{"formula": "WC-type zirconium monosulfide", "sg": "P6̄m2", "xc": "r²SCAN", "cell parameter a [angstrom]": 3.456, "c lattice constant [angstrom]": 3.462, "ρ_calc [g/cm^3]": 5.718, "average nearest-neighbor distance ⟨dNN⟩ [angstrom]": 2.641, "shortest S nearest-neighbour distance [angstrom]": 2.641, "d_max from S to its first coordination shell [angstrom]": 2.641, "experiment": "a = 3.446, c = 3.445 Å (powder)"}